Calculated properties

PBE run on ordered Sn0.25Si0.25Ge0.5 (space group P3m1), biaxial ε_∥ = -1%, (0001) plane finished: computed energy gap = 0.00 eV
HSE03 run on PdCrO2 (space group C2/m), -3% uniaxial strain parallel to [010] finished: computed energy gap = 0.00 eV; vs observed: unstrained PdCrO2 (delafossite, paramagnetic, R-3m): band gap = 0 eV (metallic, no gap)